- TaHfCSi (No. 160): DFT-LDA volume per atom 14.2 A^3/atom
- CaLaGeSn (No. 38): DFT (r2SCAN) DOS near EF (about ±0.2 eV) 0.626 states/eV per atom, Fermi-surface average of vF 3.204 10⁵ m/s, Voigt–Reuss–Hill shear modulus 34.00 GPa, aggregate Young's modulus Y (VRH) 84.62 GPa, polycrystalline Poisson's ratio ν (Hill average) 0.244, longitudinal wave velocity of the polycrystalline aggregate 4.327 km/s
- VPt2S6 (No. 12), in the Pt2TaS6 lattice: DFT-LDA DOS near EF (about ±0.2 eV) 0.495 states/eV per atom, spin polarization around the Fermi energy 94.27 %, maximum site-projected spin moment 1.088 μ_B
- CaSb4 (No. 14): DFT (PBEsol) volume per atom 34.9 A^3/atom
- Ti3PtSi4 (Pm), +0.75% uniaxial strain along [001]: DFT (r2SCAN) longest Si bond length in the first coordination shell 2.878 Å, average transverse strain -0.228 %
- Fe2NiZnC (P4/mmm), on the lattice of Fe2NiZnN: DFT (r2SCAN) DOS near EF (about ±0.2 eV) 0.521 states/eV per atom, spin polarization around the Fermi energy -42.93 %, maximum site-projected spin moment 2.340 μ_B
- C8H10N14O4 (No. 2), biaxially strained by +1% in the (001) plane: r²SCAN+D4 volume per atom 9.8 A^3/atom [experiment: unstrained C8H10N14O4 (P-1): volume = 9.96 Å³/atom (150 K, diffraction)]
- RhMo2Ta3 (No. 123): SevenNet-l3i5 (machine-learned potential) Voigt–Reuss–Hill shear modulus 43.33 GPa, aggregate Young's modulus Y (VRH) 122.5 GPa, elastic stiffness coefficient c11 274.5 GPa, elastic stiffness coefficient c12 212.4 GPa, elastic stiffness coefficient c13 216.9 GPa, elastic stiffness coefficient c33 274.8 GPa
- SnCe (No. 141): hybrid DFT (HSE06) (remark: doubtful: the run may have ended in a false, metastable or unconverged electronic or spin state) heat of formation -0.73 eV per atom
- SnAu2Ga2 (No. 156): DFT (r2SCAN) DOS near EF (about ±0.2 eV) 0.410 states/eV per atom
- PtCo4 (No. 87), parallel magnetic moments: vdW-DF-cx volume per atom 11.5 A^3/atom
- Al5Co4Ta (No. 123): HISS compression modulus 204 GPa
- Ir2NpGe2 (No. 139): DFT-LDA heat of formation -0.27 eV per atom
- InB5PSb5 (No. 156): DFT (r2SCAN) theoretical band gap 0.00 eV
- PbHgZnTe3 (I4mm), at 3 GPa: DFT (r2SCAN) volumetric strain -5.547 %
- Sr2MgO2I2 (C2/m), +2% biaxial strain in the (001) plane, other dimensions held: DFT (PBEsol) theoretical band gap 3.26 eV
- WTa2B6 (No. 166), uniaxial [11-20] strain of -1%: LAK DOS near EF (about ±0.2 eV) 0.329 states/eV per atom
- PbAu4 (No. 87): PET-OMAD-S (machine-learned potential) minimum optical phonon frequency ω_min at the Γ point (imaginary modes negative) 28.20 1/cm
- InGa6P3As4 (R3m), +3% biaxial strain in the (0001) plane: GFN1-xTB (tight binding) strain energy per atom 16.14 meV/atom, mean biaxial stress (tension positive) 3.504 GPa
- ordered Ti0.8Zr0.2Se2 (No. 164), shear strain of +0.75% between the [1-100] and [11-20] directions: rev-vdW-DF2 DOS near EF (about ±0.4 eV) 0.380 states/eV per atom, strain energy per atom 0.172 meV/atom, σ_shear 0.341 GPa
- Ni6CrY (No. 123): DFT (PBEsol) (remark: doubtful) magnetocrystalline anisotropy energy (MAE, easy axis positive) 0.000 meV/atom, magnetocrystalline anisotropy energy per unit volume (positive values favor an easy axis) 0.000 MJ/m³
- K2CdH4 (I4/mmm): DFT (PBEsol) (remark: doubtful) hole conductivity effective mass (directional harmonic mean) 0.347 m_0
- MoO3 (molybdic anhydride) (No. 63), uniaxial [010] strain of -1%: hybrid DFT (HSE06) theoretical Eg^dir 1.922 eV [experiment: MoO3 (orthorhombic alpha-MoO3, Pnma): smallest direct gap = 3.2 eV (nanostructure, diffuse reflectance spectroscopy)]
- rhombohedral lanthanum aluminium oxide, biaxially strained by +1% in the (10-10) plane: hybrid DFT (HSE06) theoretical band gap 5.32 eV [experiment: unstrained LaAlO3 (perovskite, R-3c): band gap = 5.6 eV]
- Mg2BeTe2Se (No. 8): DFT (r2SCAN) volume per atom 27.6 A^3/atom
- ordered Sn0.75Si0.25O2 (No. 21): DFT (r2SCAN) theoretical band gap 2.41 eV
- RuWPtAl (F-43m): SOGGA theoretical band gap 0.00 eV
- RbKMoCl4Br2 (C2), +1.2% uniaxial strain along [001]: hybrid DFT (HSE06) theoretical band gap 1.30 eV
- BiNaCs2 (No. 194): PET-MAD-S 1.6 (machine-learned potential) volume per atom 48.2 A^3/atom
- C10H22MnN4O16P4 (P-1): vdW-DF-C09 total magnetic moment per atom 0.09 μB per atom
- MoNa3O4 (No. 121): LAK total magnetic moment per atom 0.12 μB per atom
- Mo2SSe3 (Pmn21): HSE06+D3 volume per atom 19.5 A^3/atom